With r²SCAN+rVV10, we obtain for a (102) slab of CuIn2Se4 (I-4) a surface energy per unit area of 0.52 J m-2.
With r²SCAN+rVV10, we obtain for KSrN4 (I4_1/amd) a volumetric mass density of 3.14 g/cm^3, a formation energy with respect to competing phases of 42 meV per atom, a cohesive energy of the solid of 4.13 eV per atom and a D(E_F) of 0.40 per eV per atom.
In experiments on VFe (Pm-3m), the volume is 12.32 Å³/atom (diffraction). Calculations on VFe (Fd-3m) with DFT-r2SCAN yield an average volume per atom of 12.2 A^3/atom.
Calculations on Al4Bi3As (P-43m) with r²SCAN+rVV10 yield a rigidity modulus of 29 GPa and a modulus of elasticity in tension of 74 GPa.
Calculations on BaIn2F8 (C2/m) with Boltzmann equation in r²SCAN yield a Wigner coherence term as a fraction of the total lattice thermal conductivity at room temperature (r2SCAN, Boltzmann transport) of 17.00 %, a ratio of largest to smallest principal lattice thermal conductivity at room temperature from the phonon Boltzmann equation at the r²SCAN level of 1.51, a smallest principal value of the lattice thermal conductivity tensor at room temperature from the Boltzmann transport equation with r²SCAN of 2.36 W/(m·K), an average phonon linewidth-to-frequency ratio at room temperature from the Boltzmann transport equation with r2SCAN of 4.47 % and a κ_l,avg at room temperature (r²SCAN) of 2.94 W/(m·K).
With DFT-HSE06, we obtain for Zn2SnGeP4 (I-4) an a-axis lattice thermal conductivity at room temperature (BTE, HSE06) of 33.11 W/(m·K), a κ_L along b at room temperature (BTE, HSE06) of 33.11 W/(m·K), a lattice thermal conductivity along the c axis at room temperature (BTE, HSE06) of 32.94 W/(m·K), a phonon mean free path at which the normalized cumulative κ_L reaches 0.5 (BTE with HSE06, T = 300 K) of 461.8 nm, an isotropic average of κ_l at room temperature in the absence of isotopic disorder (HSE06 Boltzmann transport calculation) of 35.79 W/(m·K) and a fraction of the scattering of heat-carrying phonons arising from four-phonon (4ph) processes in an HSE06 Boltzmann transport calculation at room temperature of 9.2 %.
With DFT-r2SCAN, we obtain for Hf3Zr2Si4 (P41212) a bulk modulus B_0 of 149 GPa.
Calculations on CaMgZnAs2 (P3m1) (temperature: 900, bands: hse06, carriers: electrons, doping: 19) with strained cells' levels (r²SCAN, without spin-orbit coupling) yield a conduction-band deformation potential of 3.7 eV.
With r²SCAN+rVV10, we obtain for PbSi3Te4 (R3m) a rigidity modulus of 18 GPa and a modulus of elasticity in tension of 46 GPa.
With r²SCAN+rVV10, we obtain for SrAg2GeTe4 (I222) a formation energy per atom of -0.53 eV per atom.
With Boltzmann equation in r²SCAN, we obtain for Cu3AsSe2S2 (C2) a Wigner coherence term as a fraction of the total lattice thermal conductivity at room temperature (r2SCAN, Boltzmann transport) of 3.26 % and a r2SCAN average phonon linewidth-to-frequency ratio at room temperature of 3.3 %.
Measurements on CdS (F-43m) find an electronic permittivity of 5.27 (zincblende). Calculations on zincblende cadmium sulfide (F-43m) with r²SCAN with independent particles and G0W0's gap yield a spread of the absorption onset energy E_onset between polarisations of 0.00 eV, an independent-particle electronic dielectric constant of 5.10 and a linear absorption coefficient at a wavelength of 589 nm of 0.00 per μm.
With HSE06, with r²SCAN's spin-orbit correction, we obtain for Hg3ZrSe2Br6 (P2_1/c) a theoretical photodiode band gap of 3.00 eV.
With DFT-HSE06, we obtain for BaSc2Se4 (Fd-3m) a theoretical direct band gap of 2.68 eV.
Calculations on CdZn2S3 (Cc) with r²SCANh yield a theoretical direct band gap of 2.83 eV, a theoretical fundamental gap including spin–orbit effects of 2.81 eV, a volumetric mass density of 4.41 g/cm^3 and a formation energy with respect to competing phases of 11 meV per atom.
With AMSET without the carriers' screening of phonons (r²SCAN's bands fitted to HSE06's, with spin-orbit coupling), we obtain for Ga2SbSe4 (P4/nnc) a relative contribution of polar optical phonons to electron scattering in the pure crystal at 900 K of 95 %, an AMSET peak σS² along the most favourable axis divided by σS² along the least favourable axis at equal n-type doping and 900 K of 1.7, an AMSET-calculated best-axis power factor (PF) at 900 K, maximized over electron concentration of 6.2 μW/(cm K²), an AMSET n-type conductivity at 900 K for n = 10¹⁹ cm⁻³ of 2 S/cm and an AMSET-calculated mobility at 900 K for an electron concentration of 10¹⁹ cm⁻³ of 1 cm² V⁻¹ s⁻¹.